DFT results

Q: What does GGA-PBEsol give for yttrium indium gallium arsenide (Y<sub>2</sub>In<sub>3</sub>GaAs<sub>6</sub>) (space group No. 25) (external pressure of 4 GPa)?
A: The density of states within about 0.4 eV of the Fermi level is 0.352 states/eV per atom.

Task: estimate the GGA-PBEsol result for orthorhombic CsAgCl<sub>2</sub>.
Answer: hole mass (harmonic mean over directions) 1.270 m_e

Task: estimate the GGA-PBE result for Sr2OI2 (space group Cmmm).
Answer: calculated band gap 2.53 eV

Q: What does LDA give for Na4IrO4 (space group I4/m) (-3.6% uniaxial strain along [110])?
A: The largest spin moment on one atom is 1.564 μB, the density of states within about 0.2 eV of the Fermi level is 0.464 states/eV per atom, the spin polarisation near the Fermi level is -5.93 %, the energy relative to the unstrained cell is 6.272 meV/atom and the uniaxial stress, positive in tension is -4.448 GPa.

Q: What does r²SCAN give for NaTaO3 (space group R3c)?
A: The mean electronic relative permittivity is 4.610, the long-wavelength refractive index (mean over directions) is 2.147 and the birefringence (extraordinary less ordinary index) is -0.004.

Q: What does GGA-PBEsol give for Hf4TiB5 (space group Immm)?
A: The volume is 13.4 Å³ per atom.

Task: estimate the r²SCAN result for Ba2 F3 N3 Zr2 (space group No. 99) (remark: doubtful).
Answer: density of states within about 0.2 eV of the Fermi level 0.133 states/eV per atom

Q: What does r²SCAN give for Rb4V2O7 (space group C2/m)?
A: The net moment is 0.00 μB per atom.

Task: estimate the GGA-PBEsol result for β-Ag<sub>2</sub>Se ((001) biaxial strain, ε = +1.5%).
Answer: energy relative to the unstrained cell 1.840 meV/atom and mean in-plane stress, positive in tension 1.095 GPa

Task: estimate the GGA-PBEsol result for zirconium cobalt nickel silicide (ZrCoNiSi<sub>2</sub>) (space group No. 119).
Answer: density 6.619 g/cm³, mean distance to the nearest neighbour 2.365 Å, lattice constant a 3.707 Å, lattice constant c 9.674 Å and mean distance from the Zr site to its 16 nearest neighbours 2.957 Å

Measurements on YN (Fm-3m) find a density of 5.89 g/cm³ (X-ray density).
Q: What does r²SCAN give for yttrium nitride (YN) (space group No. 194)?
A: The density is 4.983 g/cm³, the mean distance to the nearest neighbour is 2.320 Å, the lattice constant a is 4.018 Å, the lattice constant c is 4.905 Å and the mean distance from the Y site to its 4 nearest neighbours is 2.353 Å.

Task: estimate the GGA-PBE result for In4 P3 Sb1 (space group No. 8).
Answer: volume 29.1 Å³ per atom

When unstrained Ge1 O2 (rutile, P42/mnm) is measured, the highest zone-centre phonon is 870 cm⁻¹ (single crystal, nonpolarized backscattering Raman).
Q: What does r²SCAN give for Ge1 O2 (space group No. 181) (at the lattice parameters of TiO<sub>2</sub>) (remark: without LO-TO splitting)?
A: The top optical phonon is 851 cm⁻¹.

Q: What does GGA-PBE give for monoclinic CoGe ((001) biaxial strain, ε = +2.4%)?
A: The density of states within about 0.2 eV of the Fermi level is 0.626 states/eV per atom.

Task: estimate the LDA result for Mn2 S1 Se1 (space group No. 99) (remark: doubtful: it includes the strain energy of another functional's geometry).
Answer: energy of formation -0.36 eV per atom

Q: What does WC give for hafnium zirconium sulfide (HfZr<sub>3</sub>S<sub>8</sub>) (space group No. 115)?
A: The calculated band gap is 0.80 eV.

Q: What does GGA-PBEsol give for Co6 Ge5 Si1 Zr1 (space group No. 183) (external pressure of 2.5 GPa)?
A: The density of states within about 0.4 eV of the Fermi level is 0.687 states/eV per atom.

Q: What does GGA-PBE give for a nanosheet of Mo1 S1 Se3 Te2 W2 (+1.5% in-plane biaxial strain)?
A: The mean electron mass is 0.39 electron masses.

Q: What does r²SCAN give for Pb1 Si1 (space group No. 194)?
A: The density of states within about 0.2 eV of the Fermi level is 0.556 states/eV per atom, the shear modulus (Hill average) is 19.83 GPa, the Young's modulus (Hill average) is 53.02 GPa, the elastic constant C11 is 68.98 GPa, the elastic constant C12 is 39.45 GPa and the elastic constant C13 is 46.63 GPa.

Q: What does GGA-PBEsol give for magnesium cadmium zinc oxide (MgCd<sub>3</sub>Zn<sub>4</sub>O<sub>8</sub>) (space group No. 6) (+1.5% [001] uniaxial strain)?
A: The energy relative to the unstrained cell is 1.055 meV/atom and the uniaxial stress, positive in tension is 1.802 GPa.

Q: What does r²SCAN give for Ag3Cu4Al3 (space group P3m1)?
A: The lattice constant a is 2.801 Å, the lattice constant c is 21.21 Å, the density is 7.591 g/cm³, the mean distance to the nearest neighbour is 2.617 Å, the shortest distance from Ag to its first shell of neighbours is 2.732 Å and the longest distance from Ag to its first shell of neighbours is 2.807 Å.

Q: What does GGA-PBEsol give for copper gold antimonide (Cu<sub>2</sub>AuSb) (space group No. 216)?
A: The energy of formation is 0.20 eV per atom.

Q: What does HSE06@PBE give for InB7N8 (space group Cmm2)?
A: The calculated smallest direct gap is 4.105 eV.

Task: estimate the GGA-PBEsol result for lutetium bismuth phosphide (Lu<sub>4</sub>Bi<sub>3</sub>P) (space group No. 221) (at the lattice parameters of Lu<sub>4</sub>Sb<sub>3</sub>P) (remark: doubtful).
Answer: longitudinal speed of sound in a polycrystal 3.680 km/s, transverse speed of sound in a polycrystal 2.101 km/s and elastic Debye temperature 236.7 K